Task: estimate the LDA result for ZnGeN2 in #14 (+2% uniaxial strain along [100]).
Answer: volume 12 Å³ per atom
As measured, unstrained ZnGeN2 (Pna21) has a volume of 11.40 Å³/atom (diffraction).